Computed values

[r2SCAN meta-GGA] Hg2SeTe (Pmmm): volume per atom = 26.1 Å3/atom
[PBE+D3(BJ)] MoVS4 (P-6m2): volume per atom = 16.9 Å3/atom
[GGA-PBE] Ca2ZnN2 (I4/mmm): volume per atom = 16.3 Å3/atom; vs lab value: volume = 16.26 Å³/atom (diffraction)
[GGA-PBE] β-GaAlO3 (C2/m), +3.6% biaxial strain in the (010) plane: volume per atom = 11.0 Å3/atom
[GGA-PBEsol] BaCuIrAs2 (I-4m2): volume per atom = 20.6 Å3/atom
[PBE+U] Cs3CuNiO4 (Cmcm): volume per atom = 20.6 Å3/atom
[GGA-PBEsol] α-TeO2 (P4_12_12), +3% (100) biaxial strain: volume per atom = 14.8 Å3/atom; vs lab value: unstrained TeO2 (P41212): volume = 14.70 Å³/atom (diffraction)
[GGA-PBEsol] CdIn2Se4 (I-42m), -1.2% (001) biaxial strain: volume per atom = 27.7 Å3/atom
[GGA-PBE] Co3Ni5Si8 (Pm): volume per atom = 12.0 Å3/atom
[GFN1-xTB (tight binding)] InGaAlAs3 (Cm), uniaxial strain ∥ [001]: -0.5%: volume per atom = 23.5 Å3/atom
[rigid-ion Morse (force field)] ZrTiO4 (I-4m2), +3% (001) biaxial strain: volume per atom = 13.4 Å3/atom
[GGA-PBE] face-centered cubic Co: volume per atom = 10.9 Å3/atom; vs lab value: volume = 11.17 Å³/atom (diffraction)
[GGA-PBEsol] altaite (PbTe): volume per atom = 33.2 Å3/atom; vs lab value: volume = 33.60 Å³/atom (diffraction)
[GGA-PBE] Ag2CuSn (Pmm2), +1.6% biaxial strain in the (001) plane: volume per atom = 18.5 Å3/atom
[PBE+D3(BJ)] GaS (R3m), uniaxial strain ∥ [0001]: +2.4%: volume per atom = 21.8 Å3/atom; vs lab value: unstrained GaS (P63/mmc): volume = 21.57 Å³/atom (diffraction)
[GGA-PBE] hexagonal Li3Sb, under 3 GPa: volume per atom = 18.2 Å3/atom; vs lab value: Li3Sb (P63/mmc) at ambient pressure: volume = 19.88 Å³/atom (diffraction)
[PBE+D3(BJ)] Cd2HgZnS4 (P3m1): volume per atom = 24.1 Å3/atom
[GGA-PBEsol] Pt2In3Ga (P-4m2): volume per atom = 20.6 Å3/atom
[RPBE] InAl2As3 (I-4m2): volume per atom = 26.0 Å3/atom
[GGA-PBEsol] InPS2 (P-6m2): volume per atom = 19.6 Å3/atom
[r2SCAN meta-GGA] W3MoSi8 (Cmmm): volume per atom = 13.4 Å3/atom
[GGA-PBEsol] CoNi3Si8 (C2/m), uniaxial strain ∥ [010]: +1.5%: volume per atom = 12.9 Å3/atom
[GGA-PBEsol] HfTi7Si8 (Pm), uniaxial strain ∥ [010]: -1%: volume per atom = 14.7 Å3/atom
[PBE+D3(BJ)] Ga2AlB3N6 (Amm2): volume per atom = 11.6 Å3/atom